Relaxed structures from a DFT study of AlN (P63mc) with Sn on 1.39% of the Al sites (6.7×10²⁰ cm⁻³); periodic array of neutral dopants, at the undoped r2SCAN lattice

They can include metastable forms, forms that only their symmetry keeps from distorting, and reference structures, such as a clean host or a free molecule. Many lattices were held, and may come from another functional.

A doped cell (71 Al, 72 N and 1 Sn atoms, net moment 1 μB), relaxed in r2SCAN on the undoped crystal's lattice:
144
Lattice="9.3212 -5.3816 0 0 -10.7632 0 0 0 -14.9372" pbc="T T T"
Al 4.667 -11.664 -14.934
Al 7.751 -11.618 -14.932
Sn 0 -8.969 -14.882
Al 3.152 -8.976 -14.932
Al 6.214 -8.969 -14.925
Al 4.654 -6.282 -14.934
Al 7.739 -6.314 -14.932
Al 1.57 -6.236 -14.932
Al 0 -3.58 -14.934
Al 3.107 -3.588 -14.925
Al 6.17 -3.595 -14.932
Al 1.582 -0.932 -14.932
N 1.559 -11.655 -13.026
N 4.667 -11.664 -13.029
N 7.775 -11.658 -13.026
N 3.105 -8.977 -13.026
N 6.214 -8.969 -13.025
N 1.546 -6.276 -13.026
N 4.654 -6.282 -13.029
N 7.762 -6.273 -13.026
N 0 -3.58 -13.029
N 3.107 -3.588 -13.025
N 6.216 -3.595 -13.026
N 0 -8.969 -12.651
Al 6.221 -12.561 -12.433
Al 4.666 -9.87 -12.434
Al 7.768 -9.86 -12.434
Al 3.1 -7.18 -12.433
Al 6.208 -7.178 -12.434
Al 1.553 -4.478 -12.434
Al 4.655 -4.488 -12.434
Al 0 -1.785 -12.433
Al 3.113 -1.797 -12.434
Al 1.589 -9.887 -12.35
Al 0 -7.135 -12.35
Al 7.732 -4.505 -12.35
N 6.218 -12.559 -10.532
N 1.59 -9.887 -10.47
N 4.665 -9.867 -10.537
N 7.766 -9.862 -10.537
N 3.103 -7.178 -10.532
N 6.211 -7.179 -10.537
N 0 -7.134 -10.47
N 1.555 -4.48 -10.537
N 4.656 -4.486 -10.537
N 7.731 -4.506 -10.47
N 0 -1.79 -10.532
N 3.11 -1.798 -10.537
Al 0 -8.969 -9.979
Al 4.661 -11.66 -9.95
Al 7.759 -11.647 -9.922
Al 3.123 -8.968 -9.922
Al 6.214 -8.969 -9.949
Al 1.563 -6.265 -9.922
Al 4.66 -6.279 -9.95
Al 7.761 -6.293 -9.922
Al 0 -3.587 -9.95
Al 3.107 -3.588 -9.949
Al 6.198 -3.587 -9.922
Al 1.561 -0.912 -9.922
N 4.658 -11.659 -8.055
N 0 -8.969 -8.058
N 6.214 -8.969 -8.053
N 4.663 -6.277 -8.055
N 0 -3.591 -8.055
N 3.107 -3.588 -8.053
N 7.76 -11.654 -8.032
N 3.116 -8.965 -8.032
N 1.562 -6.273 -8.032
N 7.767 -6.288 -8.032
N 6.205 -3.584 -8.032
N 1.555 -0.907 -8.032
Al 7.77 -15.247 -7.469
Al 6.207 -12.553 -7.457
Al 1.551 -9.865 -7.469
Al 4.666 -9.869 -7.458
Al 7.767 -9.86 -7.458
Al 0 -7.178 -7.469
Al 3.114 -7.171 -7.457
Al 6.209 -7.179 -7.458
Al 1.554 -4.478 -7.458
Al 4.655 -4.487 -7.458
Al 0 -1.802 -7.457
Al 3.112 -1.797 -7.458
N 6.207 -12.553 -5.569
N 1.555 -9.867 -5.563
N 4.667 -9.871 -5.565
N 7.768 -9.858 -5.565
N 0 -7.174 -5.563
N 3.114 -7.171 -5.569
N 6.207 -7.179 -5.565
N 1.553 -4.477 -5.565
N 4.654 -4.489 -5.565
N 7.767 -4.485 -5.563
N 0 -1.802 -5.569
N 3.114 -1.797 -5.565
Al 4.659 -11.659 -4.969
Al 7.759 -11.654 -4.994
Al 0 -8.969 -4.98
Al 3.117 -8.965 -4.994
Al 6.214 -8.969 -4.971
Al 1.562 -6.272 -4.994
Al 4.662 -6.278 -4.969
Al 7.767 -6.289 -4.994
Al 0 -3.589 -4.969
Al 3.107 -3.588 -4.971
Al 6.204 -3.583 -4.994
Al 1.555 -0.908 -4.994
N 4.657 -11.658 -3.071
N 7.75 -11.649 -3.103
N 0 -8.969 -3.064
N 3.125 -8.959 -3.103
N 6.214 -8.969 -3.076
N 1.571 -6.268 -3.103
N 4.664 -6.277 -3.071
N 7.767 -6.299 -3.103
N 0 -3.592 -3.071
N 3.107 -3.588 -3.076
N 6.196 -3.578 -3.103
N 1.554 -0.918 -3.103
Al 1.587 -9.886 -2.553
Al 0 -7.137 -2.553
Al 7.734 -4.504 -2.553
Al 6.214 -12.557 -2.495
Al 4.664 -9.865 -2.487
Al 7.765 -9.864 -2.487
Al 3.108 -7.175 -2.495
Al 6.213 -7.179 -2.487
Al 1.556 -4.482 -2.487
Al 4.657 -4.484 -2.487
Al 0 -1.794 -2.495
Al 3.108 -1.797 -2.487
N 1.726 -9.966 -0.688
N 0 -6.976 -0.688
N 7.595 -4.584 -0.688
N 6.223 -12.562 -0.586
N 4.689 -9.874 -0.584
N 7.761 -9.838 -0.584
N 3.099 -7.18 -0.586
N 6.193 -7.196 -0.584
N 1.561 -4.456 -0.584
N 4.632 -4.493 -0.584
N 0 -1.784 -0.586
N 3.128 -1.814 -0.584
